First-principles data

Crystal & Space group & Case & Theory & Remark & Result & measured \\
\hline
8H-SiC & P6$_3$mc, #186 & - & rSCAN & - & calculated widest gap in the density of states around E$_F$ 2.149 eV; calculated energy of the lowest unoccupied state relative to the highest occupied state 2.149 eV & band gap = 2.86 eV (8H, indirect, exciton gap) \\
2H-BaNiO3 & P63/mmc, no. 194 & - & DFT-PBEsol & - & calculated widest gap in the density of states around E$_F$ 1.045 eV; calculated energy of the lowest unoccupied state relative to the highest occupied state 1.045 eV & - \\
Mg4STe3 & Pmn21 & Sb substituting for Mg (site 3 of 3), 1 in 16 & DSH & - & calculated widest gap in the density of states around E$_F$ 1.891 eV; calculated energy of the lowest unoccupied state relative to the highest occupied state 1.891 eV; total spin moment m$_s$ of the cell 1 μ_B; largest local magnetic moment (spin contribution) 0.510 μ_B & - \\
monoclinic KLaGeS$_4$ & P2$_1$, #4 & neutral sulfur interstitial (S$_{i}$), 28-site supercell & r2SCAN+rVV10 & - & calculated widest gap in the density of states around E$_F$ 2.686 eV; calculated energy of the lowest unoccupied state relative to the highest occupied state 2.686 eV & undoped KLaGeS4 (monoclinic, P21): band gap = 3.4 eV \\
wurtzite CdSe & P63mc & Sb substituting for Cd, 1 in 18 & DFT-HSE06 & - & calculated widest gap in the density of states around E$_F$ 1.228 eV; calculated energy of the lowest unoccupied state relative to the highest occupied state 0.000 eV & undoped CdSe (P63mc): band gap = 1.8 eV (295 K) \\
monoclinic Sn$_2$OF$_2$ & C2/m, #12 & - & DD-PBE0 & - & calculated widest gap in the density of states around E$_F$ 3.624 eV; calculated energy of the lowest unoccupied state relative to the highest occupied state 3.624 eV & - \\
LiTaO3 & Cmcm & N substituting for O (next to 2 Li and 1 Ta), 1 in 18 & DFT (LDA) & - & calculated widest gap in the density of states around E$_F$ 2.365 eV; calculated energy of the lowest unoccupied state relative to the highest occupied state 0.469 eV & undoped LiTaO3 (R3c): band gap = 4.5 eV (UV absorption edge) \\
monoclinic SiO$_2$ & P2$_1$/c, #14 & - & DFT-r2SCAN & - & calculated widest gap in the density of states around E$_F$ 6.442 eV; calculated energy of the lowest unoccupied state relative to the highest occupied state 6.442 eV & SiO2 (phase not stated): band gap = 9.2 eV \\
BaNiO2 & Cmcm & Se substituting for Ni, 1 in 8 & DFT-HSE06 & - & calculated widest gap in the density of states around E$_F$ 3.046 eV; calculated energy of the lowest unoccupied state relative to the highest occupied state 3.046 eV & - \\
β-TeI & C2/m & - & B3PW91 & - & calculated widest gap in the density of states around E$_F$ 1.735 eV; calculated energy of the lowest unoccupied state relative to the highest occupied state 1.735 eV & band gap = 0.78 eV (β, single crystal, thermal gap from conductivity, electrical conductivity vs temperature) \\
monoclinic In$_2$Ga$_3$AlAs$_6$ & P2, #3 & neutral arsenic vacancy (V$_{As}$) (next to 2 Ga and 2 In), 24-site supercell & mBEEF & - & calculated widest gap in the density of states around E$_F$ 0.607 eV; calculated energy of the lowest unoccupied state relative to the highest occupied state 0.000 eV & - \\
orthorhombic Ca$_4$PdN$_2$ & Cmcm, #63 & barium atom occupying a calcium lattice site (Ba$_{Ca}$) (4-fold site), 1 of 16 replaced & DFT-HSE06 & - & calculated widest gap in the density of states around E$_F$ 0.776 eV; calculated energy of the lowest unoccupied state relative to the highest occupied state 0.776 eV & - \\
triclinic Tl$_3$TiOF$_5$ & P1, #1 & - & DD-RSH-CAM & - & calculated widest gap in the density of states around E$_F$ 6.149 eV; calculated energy of the lowest unoccupied state relative to the highest occupied state 6.149 eV & - \\
Pb8Sn2Se5Te5 & P1 & - & DFT-HSE06 & - & calculated widest gap in the density of states around E$_F$ 0.635 eV; calculated energy of the lowest unoccupied state relative to the highest occupied state 0.635 eV & - \\
rhombohedral Cd$_5$Zn$_2$S$_6$Se & R3m, #160 & neutral cadmium vacancy (V$_{Cd}$) (site 2 of 5), 42-site supercell & DFT (LDA) & doubtful: the moment doesn't fit the electron count, so bands are partly filled on this k-mesh & calculated widest gap in the density of states around E$_F$ 0.717 eV; calculated energy of the lowest unoccupied state relative to the highest occupied state 0.000 eV & - \\
tetragonal Ca$_2$BeN$_2$ & I4/mmm, #139 & - & DD-r2SCANH & - & calculated widest gap in the density of states around E$_F$ 2.502 eV; calculated energy of the lowest unoccupied state relative to the highest occupied state 2.502 eV & - \\